Computed values

PBE predicts that cubic CrFe2Al in Fm-3m (remark: doubtful: the cell isn't fully relaxed) has a total magnetic moment per atom of 0.25 μB per atom. Experimentally, it has a saturation moment per atom of 0.3952 μB (2 K, SQUID).

r2SCAN predicts that SiC in I-4m2 (remark: doubtful) has a DOS near EF (about ±0.2 eV) of 0.251 states/eV per atom.

PBE gives rhombohedral Sc2TaNbSe6 in R3 (+1% biaxial strain in the (0001) plane) a DOS near EF (about ±0.2 eV) of 0.534 states/eV per atom, a strain energy of 1.400 meV/atom and an average in-plane stress (tensile positive) of 0.985 GPa.

LDA gives monoclinic ordered Ge0.25Si0.75O2 in C2/m a calculated smallest direct gap of 4.123 eV.

PBE gives tetragonal RbCl3 in I4/mmm a heat of formation of -0.67 eV/atom.

MACE-MPA-0 (machine-learned potential) gives monoclinic ordered Sn0.5Si0.5O2 in C2 (remark: without LO-TO splitting) a top zone-centre optical mode of 1106 cm^-1.

PET-OMat-S (machine-learned potential) gives trigonal HfAlTaN3 in P3m1 a volume per atom of 10.4 Å³ per atom.

optB88-vdW predicts that Ca2ZnN2 in I4/mmm (-2.4% uniaxial strain along [110]) has a strain energy of 4.578 meV/atom and a uniaxial stress (tension positive) of -3.918 GPa.